Simulation summary

AlMoN2 (space group P-3m1) by MACE-MPA-0 (machine-learned potential) → cell volume per atom 9.4 Å³/atom
C2H4Sb4 (space group P21/c), -2% (010) biaxial strain by r2SCAN+D3(BJ) → cell volume per atom 17.4 Å³/atom
Pt7Pd (space group Fm-3m), under 6 GPa pressure by EAM (force field) → cell volume per atom 14.7 Å³/atom
SnCdTeSe (space group P4/mmm) by CHGNet 0.3.0 (machine-learned potential) → cell volume per atom 29.0 Å³/atom
AgCuGa2Te3Se (space group P1), P1-ordered, unlike-pair fraction 67% by r²SCAN → cell volume per atom 27.5 Å³/atom
TiSiO4 (space group I41/a), +4.5% [110] uniaxial strain by r²SCAN → cell volume per atom 9.0 Å³/atom
C20H8F2Mn2O8S2 (space group P-1) by rVV10 → cell volume per atom 12.7 Å³/atom
CsCl-type AgSc by LDA → cell volume per atom 18.6 Å³/atom [expt.: volume = 19.86 Å³/atom (diffraction)]